Calculated properties

formula	space group	case	method	remark	result	observed
TaNbC₂	P-6m2, no. 187	-	DFT (PBE)	-	D(E) averaged from about 0.2 eV below to about 0.2 eV above EF 0.840 states/eV per atom; mean magnitude of the group velocity on the Fermi surface 3.278 10⁵ m/s; Hill-averaged shear modulus GH 118.7 GPa; polycrystalline Young's modulus (Hill) 312.0 GPa; C11 481.9 GPa; C12 172.3 GPa	-
Fe4RhCo3	P4/mmm	neutral Rh vacancy, 32-atom cell, from the pure elements	PET-OMat-S (machine-learned potential)	-	E_form 1.4 eV	-
MoSn₂	P6₂22, no. 180	(0001) surface plane, 4.9-Å-thick slab	DFT (PBE)	-	work function 4.5 eV	-
fcc La	Fm-3m, no. 225	(0 0 1) surface plane, 15.3-Å-thick slab	CHGNet 0.3.0 (machine-learned potential)	-	surface energy 0.5 J m-2	-
In₄GaAlSb₆	Pm, no. 6	-	DFT (PBE)	-	calculated E_gap (HOMO-LUMO) 0.015 eV	-
PtSeTe	Cm, no. 8	(0 1 0) surface plane, 3.9-Å-thick slab	rev-vdW-DF2	-	work function 4.6 eV	-
In₂Ga₂Se₃Te	P3m1, no. 156	chlorine substituting for selenium (site 3 of 3), 1 out of 12	PET-OMAD-S+D3(BJ) (machine-learned potential)	-	substitution energy E_sub -0.1 eV	-
KNiPS₄	P4₂/mnm, no. 136	barium substituting for potassium, 1 out of 4	RPBE	-	calculated largest eigenvalue gap in the neighborhood of the Fermi level 0.574 eV; calculated E_gap (HOMO-LUMO) 0.000 eV	-
Na₂ZnS₂	Ibam, no. 72	neutral vacant zinc site, 30 atoms per supercell, pure elements as reference	r2SCAN meta-GGA	doubtful: it includes the strain energy of another functional's geometry	E_form 4.1 eV	-
face-centered cubic Ag	-	-	DFT (PBE)	doubtful: the k-mesh, or the interpolation on it, may be too coarse	D(E) averaged from about 0.4 eV below to about 0.4 eV above EF 0.316 states/eV per atom	-
TaSnSe₄	P2/m, no. 10	-	PBE+D3(BJ)	-	atomic volume 24 Å3/atom	-
InLiO	P4/mmm, no. 123	(1 1 0) surface plane, 8.3-Å-thick slab	DFT (PBE)	-	D(E) averaged from about 0.2 eV below to about 0.2 eV above EF 0.171 states/eV per atom	-
Ti₄C₃N	R-3m, no. 166	-	revPBE	-	D(E) averaged from about 0.4 eV below to about 0.4 eV above EF 0.214 states/eV per atom	-
TiMoGe2Si2	C2	(100) surface, 4.2 Å film	vdW-DF-cx	doubtful: it includes the strain energy of another functional's geometry	surface energy 1.6 J m-2	-
α-GeS	-	isolated sheet, 1L	PBE0@PBE	-	ionization energy 5.8 eV	GeS (orthorhombic (GeS-type, Pnma)): ionisation energy 5.7 eV (photoemission)
LiFeP	P4/nmm, no. 129	(1 0 0) surface plane, 3.6-Å-thick slab	r2SCAN+rVV10	doubtful: the average over energy may be far from the value at the Fermi level itself, and can even change the other way	D(E) averaged from about 0.2 eV below to about 0.2 eV above EF 0.753 states/eV per atom	-